DFT results

DFT-r2SCAN gives orthorhombic Ba2IrO3 [Immm, No. 71] a ρ (I ∥ a) at 300 K of 4.1 micro-ohm cm, a ρb(300 K) of 160 micro-ohm cm and a c-axis resistivity at 300 K of 2900 micro-ohm cm.
DFT-r2SCAN gives tetragonal MgTiRh [P4/nmm, No. 129] a ρ (I ∥ a) at 300 K of 21 micro-ohm cm and a c-axis resistivity at 300 K of 52 micro-ohm cm.
PBEsol with spin–orbit coupling gives rhombohedral Sc2AsTe [R-3m, No. 166] a ρ (I ∥ a) at 300 K of 18 micro-ohm cm and a c-axis resistivity at 300 K of 42 micro-ohm cm.
DFT-r2SCAN gives trigonal LaMgPd2P2 [P-3m1, No. 164] a ρ (I ∥ a) at 300 K of 36 micro-ohm cm and a c-axis resistivity at 300 K of 190 micro-ohm cm.
DFT-r2SCAN predicts that Hf5ZnSb3 [P63/mcm] has a ρ (I ∥ a) at 300 K of 56 micro-ohm cm and a c-axis resistivity at 300 K of 41 micro-ohm cm.
DFT-r2SCAN predicts that tetragonal Nb5Cu4Si4 [I4/m, No. 87] has a ρ (I ∥ a) at 300 K of 41 micro-ohm cm and a c-axis resistivity at 300 K of 28 micro-ohm cm.
DFT-r2SCAN gives hexagonal Ta4GaC3 [P6_3/mmc, No. 194] a ρ (I ∥ a) at 300 K of 30 micro-ohm cm and a c-axis resistivity at 300 K of 43 micro-ohm cm.
PBEsol with spin–orbit coupling predicts that tetragonal Ir5Sn7 [I4mm, No. 107] has a ρ (I ∥ a) at 300 K of 93 micro-ohm cm and a c-axis resistivity at 300 K of 120 micro-ohm cm.
PBEsol with spin–orbit coupling gives CuAl2-type Ta2Ni a ρ (I ∥ a) at 300 K of 64 micro-ohm cm and a c-axis resistivity at 300 K of 39 micro-ohm cm.
DFT-r2SCAN predicts that tetragonal LaMg8Zn4 [I4/mmm, No. 139] has a ρ (I ∥ a) at 300 K of 20 micro-ohm cm and a c-axis resistivity at 300 K of 9.0 micro-ohm cm.
DFT-r2SCAN predicts that orthorhombic Zr4SiN2 [Cmcm, No. 63] has a ρ (I ∥ a) at 300 K of 45 micro-ohm cm, a ρb(300 K) of 130 micro-ohm cm and a c-axis resistivity at 300 K of 70 micro-ohm cm.
DFT-r2SCAN predicts that C14 Laves phase CsNa2 has a ρ (I ∥ a) at 300 K of 34 micro-ohm cm and a c-axis resistivity at 300 K of 37 micro-ohm cm.
PBEsol with spin–orbit coupling gives tetragonal MgPd6Bi [P4/mmm, No. 123] a ρ (I ∥ a) at 300 K of 24 micro-ohm cm and a c-axis resistivity at 300 K of 28 micro-ohm cm.
DFT-r2SCAN gives tetragonal Sc4GeSe3 [I4/mmm, No. 139] a ρ (I ∥ a) at 300 K of 22 micro-ohm cm and a c-axis resistivity at 300 K of 30 micro-ohm cm.
DFT-r2SCAN gives SrGaSi [P-6m2] a ρ (I ∥ a) at 300 K of 160 micro-ohm cm and a c-axis resistivity at 300 K of 710 micro-ohm cm.
DFT-r2SCAN predicts that ZrTa2Al4 [I4/mmm] has a ρ (I ∥ a) at 300 K of 40 micro-ohm cm and a c-axis resistivity at 300 K of 33 micro-ohm cm.
DFT-r2SCAN gives rhombohedral Nd3Pt2 [R-3, No. 148] a ρ (I ∥ a) at 300 K of 210 micro-ohm cm and a c-axis resistivity at 300 K of 220 micro-ohm cm.
DFT-r2SCAN gives orthorhombic La2Rh2Au [Cmmm, No. 65] a ρ (I ∥ a) at 300 K of 41 micro-ohm cm, a ρb(300 K) of 60 micro-ohm cm and a c-axis resistivity at 300 K of 52 micro-ohm cm.
DFT-r2SCAN gives orthorhombic tantalum hemicarbide (Ta2C) [Pnnm, No. 58] a ρ (I ∥ a) at 300 K of 21 micro-ohm cm, a ρb(300 K) of 20 micro-ohm cm and a c-axis resistivity at 300 K of 22 micro-ohm cm. Experiment gives Ta2C (hexagonal) a resistivity of 80 μΩ cm.
DFT-r2SCAN gives orthorhombic La4Pd3Ag [Pmm2, No. 25] a ρ (I ∥ a) at 300 K of 39 micro-ohm cm, a ρb(300 K) of 26 micro-ohm cm and a c-axis resistivity at 300 K of 52 micro-ohm cm.
DFT-PBEsol predicts that tetragonal CrZn8 [I4/mmm, No. 139] has a ρ (I ∥ a) at 300 K of 13 micro-ohm cm and a c-axis resistivity at 300 K of 9.2 micro-ohm cm.
DFT-r2SCAN gives tetragonal NbW6Mo [P4/mmm, No. 123] a ρ (I ∥ a) at 300 K of 5.8 micro-ohm cm and a c-axis resistivity at 300 K of 6.0 micro-ohm cm.
PBEsol with spin–orbit coupling predicts that alpha-tungsten monoboride [I4_1/amd, No. 141] has a ρ (I ∥ a) at 300 K of 15 micro-ohm cm and a c-axis resistivity at 300 K of 21 micro-ohm cm. Measurements on WB (β, orthorhombic Bf CrB-type, Cmcm) find a resistivity of 25 μΩ cm.
DFT-r2SCAN gives epsilon-dititanium nitride a ρ (I ∥ a) at 300 K of 38 micro-ohm cm and a c-axis resistivity at 300 K of 13 micro-ohm cm.
DFT-PBEsol gives trigonal Fe7Al2 [P-3m1, No. 164] a ρ (I ∥ a) at 300 K of 29 micro-ohm cm and a c-axis resistivity at 300 K of 21 micro-ohm cm.
DFT-r2SCAN gives tetragonal LaRuSi [P4/nmm, No. 129] a ρ (I ∥ a) at 300 K of 60 micro-ohm cm and a c-axis resistivity at 300 K of 45 micro-ohm cm.
PBEsol with spin–orbit coupling gives BaSn3 [P63/mmc] a ρ (I ∥ a) at 300 K of 86 micro-ohm cm and a c-axis resistivity at 300 K of 16 micro-ohm cm. As measured, it has a resistivity of 200 μΩ cm (single crystal, 300 K, four-probe).
DFT-PBEsol predicts that Fe5Pt [Cmmm] has a ρ (I ∥ a) at 300 K of 3.9 micro-ohm cm, a ρb(300 K) of 3.6 micro-ohm cm and a c-axis resistivity at 300 K of 4.8 micro-ohm cm.
PBEsol with spin–orbit coupling predicts that tetragonal HfAu [P4/nmm, No. 129] has a ρ (I ∥ a) at 300 K of 15 micro-ohm cm and a c-axis resistivity at 300 K of 28 micro-ohm cm.
DFT-r2SCAN predicts that Mg6Al7 [R-3m] has a ρ (I ∥ a) at 300 K of 8.3 micro-ohm cm and a c-axis resistivity at 300 K of 15 micro-ohm cm.
DFT-r2SCAN gives rhombohedral Ti2AlN [R3m, No. 160] a ρ (I ∥ a) at 300 K of 15 micro-ohm cm and a c-axis resistivity at 300 K of 34 micro-ohm cm. Experimentally, Ti2AlN (P63/mmc) has a resistivity of 39 μΩ cm (295 K) and a resistivity of 25 μΩ cm (300 K, residual resistivity ratio 8.6).
PBEsol with spin–orbit coupling predicts that hexagonal HfMoAs [P-62m, No. 189] has a ρ (I ∥ a) at 300 K of 120 micro-ohm cm and a c-axis resistivity at 300 K of 33 micro-ohm cm.